Simulation summary

MACE-MPA-0 (machine-learned potential) run on ordered SrZr0.5Ti0.5O3 [#225], uniaxial strain ε = -2% along [001] finished: energy relative to the unstrained cell = 4.737 meV/atom, uniaxial stress, positive in tension = -5.803 GPa
PET-MAD-S 1.6 (machine-learned potential) run on Rb2WF4Cl2 [#123] (remark: doubtful: it relaxed to a cell whose proportions differ from the given one's by over 8%) finished: volume = 21 Å³/atom
WC run on TaMoN2 [Imm2] (remark: doubtful: it includes the strain energy of another functional's geometry) finished: formation energy = -1.2 eV/atom
PBE run on CdMnSe2 [#166] finished: formation energy = -0.4 eV/atom
PBE run on ordered Sc0.5In0.25Al0.25N [#10], ε_biax = -3% in the (010) plane (remark: doubtful) finished: mean electron effective mass = 0.51 m_e
LDA run on ordered Zr0.5Ti0.5S2 [#115], at 16 GPa finished: lattice constant a = 4.094 Å, lattice constant c = 5.871 Å, density = 4.511 g/cm³, mean distance to the nearest neighbour = 2.396 Å, shortest distance from Ti to its first shell of neighbours = 2.356 Å, longest distance from Ti to its first shell of neighbours = 2.356 Å
vdW-DF-cx run on AuAlMn3O8 [#8] finished: net magnetic moment = 0.7 μB/atom
r2SCAN run on MoSnS2Se2, sheet finished: work function = 5.7 eV
MS2 run on HfMn6Sn6 [#191], ↑↓↑↓ spin stacking of (0001) planes (remark: doubtful: it includes the strain energy of another functional's geometry) finished: energy relative to the ferromagnetic start = 40.93 meV per Mn atom
PBEsol run on MgCdZn4O6 [#156] finished: hole mass (harmonic mean over directions) = 0.545 m_e
SevenNet-0 (machine-learned potential) run on Sr2ZrPbO6 [P4/mmm] (remark: without LO-TO splitting) finished: highest zone-center phonon frequency = 725 cm-1
PBEsol run on TaNbN2 [Pmm2] (remark: doubtful: it includes the strain energy of another functional's geometry) finished: formation energy = -1.3 eV/atom
PET-OMat-S (machine-learned potential) run on ordered NaTa0.5Nb0.5O3 [#146] finished: lowest optical phonon at the zone centre (negative if imaginary) = 132.4 cm⁻¹
r2SCAN run on K3MoF6 [#225] (remark: doubtful) finished: largest spin moment on one atom = 1.691 μB
PET-OMat-S (machine-learned potential) run on ordered W0.75Mo0.25O3 [#107] finished: lowest optical phonon at the zone centre (negative if imaginary) = -138.8 cm⁻¹
HSE06 run on CaB6 [#221], lattice fixed to that of BaB6 (remark: doubtful: the step to a band edge, which was taken from another method's bands, may not hold here) finished: theoretical band gap = 0.7 eV; vs expt.: unstrained CaB6 (cubic hexaboride, Pm-3m): band gap = 1.15 eV (single crystal, ARPES combined with RIXS and x-ray absorption)
SevenNet-0 (machine-learned potential) run on ScGaAl2O6 [#6] finished: volume = 11 Å³/atom
PBEsol run on PtPdNi2 [#12], +2% uniaxial deformation along [100], cell otherwise fixed finished: net magnetic moment = 0.5 μB/atom
LAK run on SnGeSiS6 [#9], -3% biaxial strain parallel to (001), zero out-of-plane strain (remark: doubtful) finished: hole mass (harmonic mean over directions) = 1.127 m_e
r2SCAN run on SnZnS2, 2D form finished: lattice constant a = 3.828 Å, mean distance to the nearest neighbour = 2.423 Å, height between the outermost atoms = 4.787 Å
PBE+D4 run on β-Si3N4 (remark: doubtful: it includes the strain energy of another functional's geometry) finished: energy relative to the P31c structure = -3.99 meV/atom
LDA run on KScSTe [#160] finished: hole mass (harmonic mean over directions) = 0.292 m_e
PBE run on α-GaPO4, ε_biax = -2.4% in the (0001) plane finished: mean electron effective mass = 0.51 m_e
PBE run on In3Ga2AlN6 [#156], uniaxial strain ε = -3% along [11-20] (remark: doubtful: the gap is so narrow that the bands may be crossed or inverted) finished: theoretical band gap = 0.1 eV
PBEsol run on VNI, 2D form, lattice fixed to that of TaNI finished: theoretical band gap = 0.0 eV
PBEsol run on GeSb2Te4 [#166], ε_biax = +1% in the (0001) plane finished: strain normal to the (0001) plane = -1.143 %
CHGNet 0.3.0+D3(BJ) (machine-learned potential) run on ordered Na0.5Li0.5AgIn2S4 [#5], ε_biax = +3% in the (001) plane finished: volume = 24 Å³/atom
PBEsol run on fcc Pd finished: density of states within about 0.2 eV of the Fermi level = 2.208 states/eV per atom, mean Fermi velocity = 2.962 10⁵ m/s, shear modulus (Hill average) = 53.22 GPa, Young's modulus (Hill average) = 146.9 GPa, elastic constant C11 = 245.5 GPa, elastic constant C12 = 183.7 GPa; vs expt.: shear modulus = 43 GPa (polycrystal, coarse-grained, fully dense), Young's modulus = 123 GPa (polycrystal, conventional grain size), C11 = 227.1 GPa (single crystal, 300 K), C12 = 171 GPa (fcc, single crystal)
PBEsol run on MgTiSc2 [#25], at 8 GPa finished: theoretical band gap = 0.0 eV
revTPSS run on Hf2Zr3CN4 [#107] finished: density of states within about 0.2 eV of the Fermi level = 0.305 states/eV per atom
PET-MAD-S 1.6 (machine-learned potential) run on TiNbSi4 [P21/m] finished: shear modulus (Hill average) = 93.43 GPa, Young's modulus (Hill average) = 229.7 GPa, Poisson's ratio (Hill average) = 0.230, longitudinal speed of sound in a polycrystal = 7.402 km/s, transverse speed of sound in a polycrystal = 4.385 km/s, elastic Debye temperature = 594.1 K
MACE-MPA-0 (machine-learned potential) run on Cu2CoSnSe4 [Fmm2], +3% uniaxial strain along [001] finished: energy relative to the unstrained cell = 1.999 meV/atom, uniaxial stress, positive in tension = 0.970 GPa